* cubic ZrPtGe (F4̄3m): PET-OMAD-S (machine-learned potential) G_Hill 58.60 GPa, Young's modulus (Voigt–Reuss–Hill average) 155.4 GPa, stiffness matrix element C11 206.5 GPa, stiffness matrix element C12 119.5 GPa, stiffness matrix element C44 71.54 GPa, Poisson's ratio (Hill) 0.326
* InAl2P2As (I-4m2): GFN1-xTB (tight binding) G_Hill 26.88 GPa, Young's modulus (Voigt–Reuss–Hill average) 71.30 GPa, stiffness matrix element C11 109.7 GPa, stiffness matrix element C12 44.29 GPa, stiffness matrix element C13 57.63 GPa, stiffness matrix element C33 80.76 GPa
* CuAu-ordered Ga₀.₅Al₀.₅N, biaxially strained by +0.5% in the (001) plane: r2SCAN+rVV10 total energy per atom referenced to zero strain 0.427 meV/atom, avg. in-plane stress (+ = tension) 1.351 GPa
* brucite (MgH₂O₂): GW (G₀W₀@PBE) calculated direct gap E_g,dir 7.600 eV
* hexagonal WC (P-6m2): DFT (r2SCAN) (remark: without LO-TO splitting) top zone-centre optical mode 618 1/cm
* zinc blende ZnO, uniaxially strained by -2.4% along [110]: DFT (r2SCAN) orientationally averaged effective hole mass (harmonic average) 0.508 m₀, total energy per atom referenced to zero strain 2.548 meV/atom, longitudinal stress in uniaxial tension (+) or compression (−) -2.946 GPa [experiment: unstrained ZnO (P63mc): hole mass = 0.59 m_e (overall value)]
* rock salt silver bromide: DFT (PBEsol) bulk modulus K 53 GPa [experiment: bulk modulus = 40.6 GPa (rock salt, 298 K, adiabatic, ultrasonic pulse)]
* MgS (F-43m): DFT (PBEsol) unit cell dimension a 5.649 Å, mass per unit volume 2.077 g/cm^3, avg. NN distance r_NN 2.446 Å, average distance d_avg from Mg to the 4 nearest atoms 2.446 Å [experiment: a = 5.62 Å (zincblende); MgS (Fm-3m): density = 2.7 g/cm³]
* trigonal Zr₂N₂S (P3̄m1), at p = 2 GPa: PET-OMAD-S (machine-learned potential) cell volume per atom 14.0 Å^3/atom [experiment: Zr2N2S (P-3m1) at ambient pressure: volume = 14.43 Å³/atom (diffraction)]
* C14 ScOs₂: PET-OMAD-S (machine-learned potential) stiffness matrix element C44 59.16 GPa, Poisson's ratio (Hill) 0.372, polycrystalline longitudinal elastic wave velocity v_l 4.752 km/s, transverse sound velocity v_t of the polycrystalline aggregate 2.146 km/s, θ_D from elastic constants 284.4 K [experiment: Debye temperature = 319 K (hexagonal Laves C14, MgZn2-type, calorimetric, low-temperature heat capacity)]
* antifluorite magnesium stannide, at p = 1 GPa: DFT (PBEsol) bulk modulus K 48 GPa [experiment: Mg2Sn (Fm-3m) at ambient pressure: bulk modulus = 41 GPa]
* CaAl2Si2-type BaMg₂As₂: PET-OMAD-S (machine-learned potential) stiffness matrix element C44 38.13 GPa, Poisson's ratio (Hill) 0.218, polycrystalline longitudinal elastic wave velocity v_l 4.627 km/s, transverse sound velocity v_t of the polycrystalline aggregate 2.778 km/s, θ_D from elastic constants 306.9 K
* half-Heusler ScAuSn (F-43m): DFT (LDA) cell volume per atom 21.4 Å^3/atom [experiment: volume = 22.04 Å³/atom (diffraction)]
* tetragonal AlIn₂N₂P (I4̄m2): SevenNet-0 (machine-learned potential) (remark: doubtful: it relaxed to a cell whose proportions differ from the given one's by over 8%; without LO-TO splitting) top zone-centre optical mode 559 1/cm
* hexagonal ZrWSi₂ (P6̄m2): r2SCAN+rVV10 cell volume per atom 17.2 Å^3/atom
* Ruddlesden-Popper Sr2TiO4 (I4/mmm): DFT (PBEsol) cell volume per atom 13.5 Å^3/atom [experiment: volume = 13.58 Å³/atom (diffraction)]